Simulation summary

With rev-vdW-DF2, we obtain for Ge2Sc2Te5 in P-3m1 (P-3m1 order with 0% unlike pairs) a density of states within about 0.4 eV of the Fermi energy of 0.531 states/eV per atom and an E_rel (reference: P3̄m1 ordering, 29% unlike pairs) of 71.04 meV/atom. With DFT-LDA, we obtain for CsCl-type MnZn a density of states within about 0.4 eV of the Fermi energy of 0.758 states/eV per atom and a largest local spin magnetic moment μ_spin of 3.167 Bohr magnetons. When Mn0.50Zn0.50 (alloy, β1, CsCl type, Pm-3m) is measured, the ordered moment is 3.4 μB (for Mn, canted, total Mn moment, neutron diffraction). Calculations on LaMnSi in P4/nmm (ferromagnetic order) with DFT-LDA yield a density of states within about 0.4 eV of the Fermi energy of 0.961 states/eV per atom, a spin polarization P close to the Fermi level of -39.97 % and a largest local spin magnetic moment μ_spin of 1.687 Bohr magnetons. In experiments on LaMnSi (P4/nmm), the ordered moment is 3.27 μB (powder, for Mn, 1.4 K, neutron diffraction). With DFT (PBE), we obtain for Ag5Zn8 in I-43m (+3% uniaxial strain along [111]) (remark: doubtful) a density of states within about 0.4 eV of the Fermi energy of 0.184 states/eV per atom.